Simulation summary

With band alignment (HSE06, as a correction to r2SCAN+rVV10), we obtain for the (110) face of tetragonal cadmium diarsenide in I4$_1$22, tetragonal (remark: about 0.7 eV less on a face of like energy) a CBM energy above the H⁺/H₂ level at pH 7 (HSE06) of 0.45 eV.
Calculations on rhombohedral AgAsSe$_2$ in R-3m, rhombohedral with HSE06 with spin-orbit coupling yield a HSE06 direct–fundamental gap difference including SOC of 0.85 eV and a HSE06 energy gap without minus with spin-orbit interaction of 0.01 eV.
Calculations on a neutral indium vacancy defect in monoclinic BaPt$_2$In$_3$ in C2/m, monoclinic (under indium-rich conditions) with r2SCAN yield a formation enthalpy of 1.08 eV.
Calculations on orthorhombic Cd$_5$SeS$_4$ in Cmc2$_1$, orthorhombic with DD-RSH-CAM with spin-orbit coupling yield a calculated lowest direct band-to-band transition energy minus band gap in DD-RSH-CAM of 0.00 eV.
Calculations on CaNbN2 in R-3m with r2SCAN yield a V/N of 12.1 Å³/atom.
Calculations on orthorhombic Ag$_4$Bi$_2$O$_5$ in Pnna, orthorhombic with r2SCAN yield an ε$_∞$ (r2SCAN) of 6.41.
Calculations on hexagonal ScPdSn in P-62c, hexagonal with r2SCAN yield a G of 55 GPa and a tensile modulus of 141 GPa.
With r2SCAN+rVV10, we obtain for kotulskite (PdTe) in P63/mmc (remark: with most of the surface rearranged) a crystal elongation from the Wulff construction of 1.17, a Wulff shape flatness of 1, a weighted surface energy γ̄ (Wulff shape) of 0.65 J/m2, a formation energy E$_f$ of 5 nm NPs of -0.249 eV per atom and a sphericity of the equilibrium crystal shape of 0.93.
Calculations on Y2SiTe in R-3m with r2SCAN+rVV10 yield a ρ of 5.08 g/cm3, an energy above the lowest-energy combination of other phases of 17 meV/atom, a cohesive energy of 5.31 eV per atom and a DOS at E$_F$ of 0.12 per eV per atom.
With r2SCAN+rVV10, we obtain for the (100) face of monoclinic Cd$_2$Sn$_2$SbAs$_3$ in C2, monoclinic a specific surface energy of 0.66 J/m2.
Calculations on monoclinic Pb$_{16}$Zn$_4$HfTi$_3$Nb$_8$O$_{48}$ in Cm, monoclinic with r2SCAN yield a magnetization M of 0.00 Bohr magnetons per atom.
With HSEsol, we obtain for monoclinic Mg$_{15}$PbSn$_{16}$As$_{16}$P$_{16}$ in C2, monoclinic a ΔE$_f$ of -0.33 eV per atom.
Calculations on TiTaN in Pmn21 with r2SCAN yield a weighted surface energy γ̄ (Wulff shape) of 2.667 J/m2, a percentage area of the main crystallographic form in the equilibrium habit of 37 %, a Wulff shape flatness of 1.03, a crystal elongation from the Wulff construction of 1.09, a sphericity of the equilibrium crystal shape of 0.94 and a formation energy E$_f$ of 5 nm NPs of -0.997 eV per atom.
With r2SCAN, we obtain for the (001) face of triclinic MnNb$_8$Mo$_3$O$_{32}$ in P1, triclinic (remark: may be polar) a specific surface energy of 0.70 J/m2.
Calculations on the (210) face of pyrite-type magnesium ditelluride with r2SCAN+rVV10 yield a specific surface energy of 0.54 J/m2.
With HSE06, we obtain for Cu2BeGeTe4 in I-4 a calculated direct gap E$_g$^dir of 1.00 eV and a calculated band-gap energy (incl. SOC) of 0.46 eV.
Calculations on the (10-11) surface of NdGa3 in P63/mmc with r2SCAN yield an electron work function of 4.06 eV.
Calculations on tetragonal AgHg$_2$AlSe$_4$ in I-42m, tetragonal with r2SCAN+rVV10 yield a bulk modulus K of 56 GPa.
Calculations on rhombohedral Mg$_3$In$_2$Se$_6$ in R3, rhombohedral with r2SCAN yield a V/N of 28.2 Å³/atom.
Calculations on ilmenite cadmium metatitanate with optB86b-vdW yield a magnetization M of 0.00 Bohr magnetons per atom.
Calculations on the (116) face of monoclinic Pb$_5$Cu$_{10}$Hg$_3$Zn$_2$S$_{20}$ in C2, monoclinic with r2SCAN yield a specific surface energy of 0.33 J/m2.
With an independent-particle absorption spectrum (r2SCAN, shifted to HSE06's gap), we obtain for orthorhombic Y$_2$TiO$_5$ (gap: HSE06, wavelength: 589, thickness: 500) a calculated absorption onset relative to the band gap of 0.17 eV, a refractive index at 589 nm of 2.00 and a Δn(589 nm) of 0.016.
With r2SCAN+rVV10, we obtain for cubic PdGeSb in P2$_1$3, cubic a ΔE$_f$ of -0.18 eV per atom.
Calculations on B2 YIr in Pm-3m, cubic with revTPSS yield a V/N of 19.6 Å³/atom. Experiment gives it a volume of 19.65 Å³/atom (diffraction).